Compound	Space group	Method	Computed energy gap [eV]	experiment
trigonal AlZnKAs<sub>2</sub>	P3m1, #156	DFT-HSE06	1.33	-
TlPb2InSe4	C2/m	DFT-HSE06	0.61	-
NiO$_{6}$Rh$_{2}$Zr	R3	DFT-r2SCAN	1.65	-
zinc azide (Zn(N$_{3}$)$_{2}$)	P2$_{1}$/c	HSE06+D3	5.00	-
hexagonal palladium silicide	-	DFT-PBEsol	0.00	band gap = 0 eV (a metal, no gap)
NaAlSi6O(CN2)4N6	P21	DFT-r2SCAN	4.85	-
O$_{10}$Po$_{2}$Ti$_{3}$	Pbcn	DFT-HSE06	3.62	-
ordered CsSn$_{0.5}$Ge$_{0.5}$	P$\bar{4}$2c	DFT-r2SCAN	1.47	-
Al$_{2}$N$_{3}$Y	Cmc2$_{1}$	an optimally tuned hybrid with spin-orbit coupling	3.89	-
AgAl$_{2}$KTe$_{4}$	I4$_{1}$/acd	DFT-HSE06	2.57	-
bismuth niobate (BiNbO$_{4}$)	P$\bar{1}$	DFT-HSE06	3.85	band gap = 3.36 eV (powder, diffuse reflectance)
YFeO3	R3c	r²SCANh	3.41	YFeO3 (Pnma): band gap = 2.58 eV